DFT results

With GW (G0W0@PBE), we obtain for ScInN2 [Pmn21] a theoretical minimum direct band gap of 2.344 eV.

With DFT-PBEsol, we obtain for rubidium hydroxide [P21/m] a theoretical minimum direct band gap of 2.892 eV.

With DFT-HSE06, we obtain for Al2ScInO6 [P21/c] ((001) biaxial strain, ε = -0.5%) a theoretical minimum direct band gap of 3.546 eV.

With PBE0, we obtain for InCaNH2 [P-6m2] (under an applied pressure of 3 GPa) a theoretical minimum direct band gap of 2.278 eV.

Calculations on SnMg2GeO6 [R3] with vdW-DF-C09 yield a theoretical minimum direct band gap of 3.260 eV.

Calculations on In2Sr2O5 [Ima2] (fixed Ba2In2O5 cell) with DFT-PBEsol yield a theoretical minimum direct band gap of 0.834 eV.

With WC+SOC, we obtain for MgNaCsSe2 [P-4m2] a theoretical minimum direct band gap of 1.583 eV.

Calculations on Hf2ZrTiO8 [P-42m] with DFT (LDA) yield a theoretical minimum direct band gap of 3.284 eV.

With HSE06@PBE, we obtain for PtHfS4 [P2/m] (+3% strain along [100], no Poisson relaxation) a theoretical minimum direct band gap of 1.814 eV.

With HSE06@PBE, we obtain for In2SeS [Pm] (-2.4% biaxial strain in the (001) plane) a theoretical minimum direct band gap of 1.619 eV.

Calculations on rhombohedral BaTiO3 [R3m] (+1.6% biaxial strain in the (0001) plane, other dimensions held) with DFT-HSE06 yield a theoretical minimum direct band gap of 4.696 eV. In experiments on unstrained BaTiO3 (tetragonal, P4mm), the smallest direct gap is 3.05 eV (single crystal, 298 K, from k^2 extrapolation, optical absorption edge).

With WC, we obtain for Hf2InLiO6 [R3] (under uniaxial strain of +2% in the [0001] direction) a theoretical minimum direct band gap of 3.838 eV.

With HSEsol, we obtain for Li3SbO4 [I4/mmm] (+1.6% biaxial strain in the (001) plane) a theoretical minimum direct band gap of 3.753 eV.

With PBE0@PBE, we obtain for HgF2 [Fm-3m] (at 2.5 GPa) a theoretical minimum direct band gap of 3.731 eV.

Calculations on SrZrO3 [Imma] with DFT-r2SCAN yield a theoretical minimum direct band gap of 4.223 eV.

With DFT-PBEsol, we obtain for rutile titania [P42/mnm] a theoretical minimum direct band gap of 1.831 eV. Experiment gives it a smallest direct gap of 3.2 eV (rutile).

Calculations on Ge7Si9 [Pm] with DFT-PBEsol yield a theoretical minimum direct band gap of 0.518 eV.

Calculations on Al3InNAs3 [Cm] ((001) biaxial strain, ε = +3%) with HSE06@PBE yield a theoretical minimum direct band gap of 1.024 eV.

Calculations on Y3AlO6 [R3] with HSE06@PBE yield a theoretical minimum direct band gap of 6.357 eV.

Calculations on SnO2 [P6222] with PBE+D3 yield a theoretical minimum direct band gap of 1.872 eV. In experiments on SnO2 (rutile, P42/mnm), the band gap is 3.8 eV (powder, UV-vis-NIR diffuse reflectance).

With HSEsol, we obtain for Ga4Sb3As [Amm2] (under an applied pressure of 1.5 GPa) a theoretical minimum direct band gap of 0.180 eV. Measurements on GaAs0.25Sb0.75 (alloy, F-43m) at ambient pressure find a band gap of 0.68 eV (polycrystal, 300 K, optical).

With HSE06+D3(BJ), we obtain for GaInCu2O4 [P-3m1] (under uniaxial strain of +0.5% in the [0001] direction) a theoretical minimum direct band gap of 2.981 eV.

Calculations on ZrAl2SrO6 [P4/mmm] (under an applied pressure of 3 GPa) with HSE06@PBE yield a theoretical minimum direct band gap of 4.341 eV.

With PBE0@PBE, we obtain for Si2CGe [I-42d] a theoretical minimum direct band gap of 1.677 eV.

Calculations on alpha-gallium orthophosphate [P3121] with DFT (LDA) yield a theoretical minimum direct band gap of 4.274 eV. Measurements on it find a band gap of 7.1 eV.

With GFN1-xTB (tight binding), we obtain for Si2GeN4 [P21/m] (+2% uniaxial strain along [010], other dimensions held) a theoretical minimum direct band gap of 3.740 eV.

With DFT-PBE, we obtain for YNbO4 [P21] a theoretical minimum direct band gap of 3.119 eV. When YNbO4 (C2/c) is measured, the band gap is 4.1 eV (powder, absorption edge and luminescence excitation).

Calculations on γ-silicon nitride [Fd-3m] ((001) biaxial strain, ε = -0.5%) with GFN1-xTB (tight binding) yield a theoretical minimum direct band gap of 4.536 eV. In experiments on unstrained Si3N4 (c (cubic), Fd-3m), the band gap is 4.8 eV.

Calculations on cubic cerium(IV) oxide (under uniaxial strain of +1.5% in the [111] direction) with PBE+D3 yield a theoretical minimum direct band gap of 1.968 eV. In the lab, unstrained CeO2 (cubic fluorite, Fm-3m) shows a smallest direct gap of 3.27 eV (powder, UV-vis absorption).

Calculations on δ-GaSe [P63mc] with PBE0@PBE yield a theoretical minimum direct band gap of 2.152 eV. When GaSe (P63mc) is measured, the band gap is 3.0 eV (film, 2 layers, 77 K, scanning tunnelling spectroscopy).

Calculations on Al4P3As [Pmm2] with WC yield a theoretical minimum direct band gap of 1.304 eV.

Calculations on strontium lanthanum gallate [I4mm] ((100) biaxial strain, ε = -1.5%) with DFT-PBE yield a theoretical minimum direct band gap of 3.625 eV.